DFT results

PET-MAD-S 1.6 (machine-learned potential) gives ordered LaGa₀.₅Al₂.₅ [No. 38] a V/N of 22.3 Å^3/atom.
DFT (PBEsol) gives Al₄Sc₄GaYN₁₀ [No. 5] a V/N of 10.2 Å^3/atom.
DFT (PBEsol) gives V₃NbTa₂Ge₄ [No. 38] a V/N of 15.0 Å^3/atom.
GAM predicts that CuCaSb [No. 194] has a V/N of 24.4 Å^3/atom. Measurements on CuCaSb (P63/mmc) find a volume of 23.29 Å³/atom (diffraction).